First-principles data

compound	symmetry	method	volume [Å³ per atom]	measured
LiZn	Pm-3m, no. 221	DFT (PBEsol)	14	LiZn (Fd-3m): volume = 15.14 Å³/atom (diffraction)